| crystal | symmetry | method | electron effective mass [electron masses] | measured |
|---|---|---|---|---|
| monoclinic AcBiOS$_{2}$ | C2/m | DFT-r2SCAN | 0.43 | - |
| rhombohedral BiS$_{2}$Tl | R3m | DFT-r2SCAN | 0.21 | - |
| hexagonal AlInO$_{3}$ | P6$_{3}$/mmc | DFT-r2SCAN | 0.30 | - |
| Sr2Mg2AgP3 | P63/mmc | DFT-r2SCAN | 0.42 | - |
| rhombohedral AsPSe$_{6}$Zn$_{2}$ | R3 | r2SCAN+rVV10 | 0.30 | - |
| LuAgSe2 | P-421m | DFT-r2SCAN | 0.48 | - |
| orthorhombic AuLi$_{2}$NaS$_{2}$ | Ibam | DFT-r2SCAN | 0.61 | - |
| brannerite-type O$_{6}$ThTi$_{2}$ | - | r2SCAN+rVV10 | 2.21 | - |
| stannite-type CuInMn$_{2}$Se$_{4}$ | I$\bar{4}$2m | DFT-r2SCAN | 0.26 | - |
| Hg2SiSe4 | I-4 | r2SCAN+rVV10 | 0.15 | - |
| rhombohedral Br$_{2}$HfNiS$_{2}$ | R$\bar{3}$m | r2SCAN+rVV10 | 0.69 | - |
| orthorhombic HfO$_{4}$Sn | P2$_{1}$2$_{1}$2 | DFT-r2SCAN | 0.41 | - |
| tetragonal CdIn$_{2}$S$_{4}$ | I$\bar{4}$ | DFT-r2SCAN | 0.23 | CdIn2S4 (Fd-3m): electron mass 0.19 m_e (single crystal, density-of-states mass from Seebeck and Hall measurements) |
| monoclinic AuI$_{4}$Li | P2$_{1}$/c | r2SCAN+D4 | 0.77 | - |
| orthorhombic FrO$_{10}$Pb$_{2}$Ta$_{3}$ | Amm2 | DFT-r2SCAN | 0.62 | - |
| monoclinic ClRhTe | C2/m | r2SCAN+rVV10 | 0.54 | - |
| tetragonal AgAuCl$_{6}$Cs$_{2}$ | I4/mmm | DFT-r2SCAN | 0.75 | - |
| hexagonal KNbS$_{2}$ | P6$_{3}$/mmc | DFT-r2SCAN | 0.86 | - |
| ZrBrCl4 | C2 | DFT-r2SCAN | 1.34 | - |
| BaCa2H6 | P-62m | DFT-r2SCAN | 0.91 | - |
| hexagonal RbS$_{3}$Ta | P6$_{3}$mc | r2SCAN+rVV10 | 1.05 | - |
| RbMn2PSe | I4mm | r2SCAN+rVV10 | 1.46 | - |
| KMnSb | P4/nmm | DFT-r2SCAN | 1.34 | - |
| rhombohedral AgCs$_{2}$I$_{6}$Sb | R$\bar{3}$ | r2SCAN+rVV10 | 0.23 | - |